Computed values

LAK predicts that NbRu₂Ag [P4/mmm] has a DOS within ~0.2 eV of E_F of 0.828 states/eV per atom and an average v_F of 3.838 10⁵ m/s.
MEAM (force field) predicts that Mn₃Fe₂Co [Cm] has a mean atomic volume of 11.8 A^3/atom.
B3LYP predicts that BaOsF₆ [R3̄m] (10 GPa) has a theoretical E_gap of 2.26 eV.
hybrid DFT (HSE06) predicts that cubic LaCuO₃ (8 GPa) has a DOS within ~0.2 eV of E_F of 0.169 states/eV per atom.
Experimentally, C10H14O4Pt (P-1) has a = 5.724, b = 7.075, c = 7.942 Å (single crystal, 200 K, single-crystal X-ray diffraction, on the paper's own axes). r2SCAN+D3(BJ) predicts that C10H14O4Pt [P-1] (at 2 GPa) has a unit-cell parameter c of 7.691 angstrom, a ρ_calc of 2.756 g/cm³, a mean nearest-neighbour distance of 1.171 angstrom, a minimum first-shell coordination distance d_min of Pt of 1.980 angstrom, a longest Pt–X distance (X = first-shell neighbor) of 1.983 angstrom and a volume change of -10.34 %.
TASK predicts that Ag4C4N4Te3S [Pm] (remark: doubtful) has a k at 589 nm of 0.000.
HLE17 gives Pb5Se2Te3 [Immm] a theoretical E_gap of 1.23 eV.
DFT (r2SCAN) gives Fe₃C₂ [Cmcm] (remark: doubtful) a DOS within ~0.2 eV of E_F of 0.401 states/eV per atom, a spin polarization ratio near the Fermi energy of -21.69 % and a maximum local spin moment of 2.342 μB.
In the lab, unstrained Cr (Im-3m) shows a volume of 11.99 Å³/atom (diffraction). OFR2 predicts that alpha-Cr (+1% isotropic strain within the (001) plane) has a mean atomic volume of 11.2 A^3/atom.
DFT (r2SCAN) predicts that Cd₃Zn₂Te₅ [Cm] (+1.6% isotropic strain within the (100) plane) has a longest Zn–X distance (X = first-shell neighbor) of 2.710 angstrom and an ε_zz (z normal to the (100) plane) of -1.385 %.
DFT (r2SCAN) gives AgAlGeO4 [C2] a theoretical E_gap of 1.57 eV.
r2SCAN+rVV10 gives Sr₄Sn₃O₁₀ [I4/mmm] (+1.6% isotropic strain within the (100) plane) an electron effective mass of 0.31 m0.
rVV10 gives C10H10F2CdN6O2 [P-1] a lowest optical phonon frequency at Γ (imaginary shown as negative) of 27.83 cm-1.
RS-DDH gives LaPbO₂Br [I4mm] a theoretical direct band gap of 4.559 eV.
DFT (PBEsol) predicts that BaRhIrSn2 [I-4m2] has an E_form of -0.51 eV/atom.
EAM (force field) gives FeCo₉Ni₂ [P3m1] a G_VRH of 63.75 GPa, a Young's modulus (Voigt–Reuss–Hill average) of 170.7 GPa, a single-crystal elastic constant C11 of 261.2 GPa, a single-crystal elastic constant C12 of 155.5 GPa, a single-crystal elastic constant C13 of 107.2 GPa and a single-crystal elastic constant C33 of 328.6 GPa.